Computed values

Within DFT-PBEsol, ZnAl<sub>2</sub>S<sub>4</sub> (I-4) is found to have a formation energy of -1.02 eV/atom. Within SevenNet-l3i5 (machine-learned potential), Pb<sub>4</sub>S<sub>3</sub>Se (P2/c) is found to have a Hill-averaged shear modulus G<sub>H</sub> of 23.53 GPa, a VRH Young's modulus of 61.11 GPa, a maximum zone-centre phonon frequency ω<sub>max</sub> of the modelled cell of 204.5 cm-1, a total energy with respect to the I4/mmm-ordered phase of -1.880 meV per atom, a ν<sub>VRH</sub> of 0.298 and a polycrystalline longitudinal elastic wave velocity v<sub>l</sub> of 3.308 km/s. YScAl2N4 (P2/m) was studied in DFT (LDA), where its cell volume per atom equals 10.3 Å^3/atom. Within rSCAN, ZrTi<sub>3</sub>Si<sub>4</sub> (Pmc2<sub>1</sub>) (Pmc21 order with 40% unlike pairs) (remark: doubtful: it includes the strain energy of another functional's geometry) is found to have a total energy with respect to the P21/m-ordered phase of -2.328 meV per atom. Within DFT-PBEsol, stannite CuZn2InS4 (I-42m) is found to have a formation energy of -0.67 eV/atom. Within DFT-PBE, LaLuO<sub>3</sub> (Pnma) (at 4 GPa) (remark: doubtful: it includes the strain energy of another functional's geometry) is found to have a ΔH relative to R-3c of -47.94 meV per atom. A nanosheet of NbMoS<sub>4</sub> (-1% biaxial strain in its plane) was studied in DFT (LDA), where its density of states within about 0.2 eV of the Fermi energy equals 0.525 states/eV per atom, its energy relative to the unstrained structure equals 3.616 meV per atom and its mean in-plane stress (σ<sub>xx</sub> + σ<sub>yy</sub>)/2 (negative in compression) equals -1.602 N/m. GeSi<sub>3</sub> (P-4m2) (+3.6% biaxial strain in the (100) plane, other dimensions held) was studied in GFN1-xTB (tight binding) (remark: without LO-TO splitting), where its maximum zone-center phonon frequency (no LO-TO splitting) equals 385 cm-1. In the lab, Si0.75Ge0.25 (diamond-type random alloy, Fd-3m) shows a highest zone-centre phonon of 502 cm⁻¹ (film, 300 K, Raman scattering).